crystal, symmetry, case, theory, remark, result, lab value
InCl2Br, Cm, -, rVV10, -, atomic volume 28.7 Å^3/atom, -
NiSiP2, C2, -, hybrid DFT (HSE06), -, density of states N(E) averaged over approximately E_F ± 0.4 eV 0.256 states/eV per atom, -
Ba3BeN2O, P4/mmm, -, SCAN, -, CBM effective mass 0.53 m0, -
Ti2NbV2Fe, C2/m, -1.5% (100) biaxial strain, PET-OMat-S (machine-learned potential), -, elastic strain energy 4.725 meV atom⁻¹; direction-averaged in-plane stress σ_ip (positive for tension) -3.401 GPa, -
TaZrS3Te, P3m1, on the lattice of TaMoS3Te, optB86b-vdW, -, theoretical band gap 0.00 eV, -
Rb4SSe, R-3m, -, DFT-PBEsol, -, elastic stiffness c33 25.35 GPa; elastic stiffness c44 8.40 GPa; isotropic Poisson ratio (VRH) 0.304; longitudinal acoustic velocity (polycrystalline average) 2.900 km s⁻¹; aggregate shear-wave velocity V_S 1.538 km s⁻¹; Debye temperature Θ_D from the average sound velocity 149.8 K, -
2H-GaP, -, 1 GPa, hybrid DFT (HSE06), -, theoretical minimum vertical band gap 2.235 eV, "GaP (P63mc): band gap 2.19 eV (nanostructure, film, 10 K, photoluminescence excitation)"
Na6OTe2, P-3m1, -, SevenNet-l3i5 (machine-learned potential), -, B_0 24 GPa, -
Pt3Ag, Cmmm, -, DFT (r2SCAN), -, density of states N(E) averaged over approximately E_F ± 0.4 eV 0.820 states/eV per atom; largest normal-mode wavenumber at the simulation cell's Brillouin-zone center 215.6 cm^-1, -
ZrGa2, Cmcm, -, hybrid DFT (HSE06), -, lowest zone-centre optic mode frequency (negative when imaginary) 68.22 cm^-1, -
D019 MoCo3, P6_3/mmc, -, r²SCAN-L, -, magnetic moment per atom 0.32 Bohr magnetons per atom, -
AlN, F-43m, +2.4% shear strain between [001] and [110], hybrid DFT (HSE06), -, theoretical minimum vertical band gap 5.462 eV; elastic strain energy 3.634 meV atom⁻¹; tangential stress 4.664 GPa, "AlN (F-43m): smallest direct gap 5.93 eV (film, spectroscopic ellipsometry)"
Ti2Ru3Al, P4/mmm, +3.6% (001) biaxial strain, r²SCAN+SOC, -, atomic volume 14.8 Å^3/atom, -
eta-AuSn4, Ccce, -3% [100] uniaxial strain, DFT (r2SCAN), -, atomic volume 25.2 Å^3/atom, unstrained AuSn4 (Aea2): volume 24.84 Å³/atom (diffraction)
Ag2HgPbTe4, I-42m, -, DFT (LDA), -, density of states N(E) averaged over approximately E_F ± 0.2 eV 0.293 states/eV per atom, -
BeC2, P4_2/mnm, -, DFT (LDA), without LO-TO splitting, highest Γ-point phonon frequency 1973 cm^-1, -